DFT results

tetragonal CaNiPN in P4/nmm, tetragonal, (100) face, 7.2 Å thick
functional: r²SCAN+rVV10
theoretical bandgap energy: 0.00 eV

orthorhombic IrNiGe2 in Pmc2_1, orthorhombic, (010) face, 11.9 Å thick
functional: HSE06
theoretical bandgap energy: 0.00 eV

monoclinic Hf2SnS2Se4 in Cm, monoclinic
functional: HSE06+D3(BJ)
theoretical bandgap energy: 1.06 eV

Cd3Zn2S2Se3 in R3m
functional: PBEsol
theoretical bandgap energy: 0.55 eV

rhombohedral Ni3Sn2 in R-3m, rhombohedral, (10-11) face, 4.4 Å thick
functional: r²SCAN+rVV10
theoretical bandgap energy: 0.00 eV

RuO2 in C2/m, (001) surface, 10.8 Å film
functional: HSE06
theoretical bandgap energy: 0.00 eV
experiment: bulk RuO2 (phase not stated): band gap 0 eV (metallic, no gap)

monoclinic AuSb2S2 in P2_1/m, monoclinic
functional: HSE06
theoretical bandgap energy: 0.00 eV

NbMo4 in I4/m, (110) surface, 15.0 Å film
functional: HSE06
theoretical bandgap energy: 0.00 eV

Ti2N2O in Cmc21
functional: r²SCANh
theoretical bandgap energy: 3.13 eV

Hf3Ti3GeSi2 in P-62m, (10-10) surface, 6.0 Å film
functional: HSE06
theoretical bandgap energy: 0.00 eV

TaPt in P4/nmm, (110) surface, 9.4 Å film
functional: HSE06
theoretical bandgap energy: 0.00 eV
experiment: bulk TaPt (phase not stated): band gap 0 eV (a metal, no gap)

orthorhombic Ga5N2P2As in Imm2, orthorhombic, (100) face, 5.5 Å thick
functional: HISS
theoretical bandgap energy: 1.03 eV

tetragonal ZrAu in P4/nmm, tetragonal, (100) face, 12.3 Å thick
functional: r²SCAN+SOC
theoretical bandgap energy: 0.00 eV

rhombohedral Mg2Cd3S4Te in R3m, rhombohedral
functional: HISS
theoretical bandgap energy: 1.58 eV

monoclinic RbSbO2 in C2/c, monoclinic, (001) face, 9.3 Å thick
functional: PBEsol
theoretical bandgap energy: 2.15 eV

NaCd4P3 in R-3m, (11-20) surface, 8.6 Å film
functional: HSE06
theoretical bandgap energy: 1.10 eV
experiment: NaCd4P3 (R-3m): band gap 1.0 eV (nanostructure, diffuse reflectance)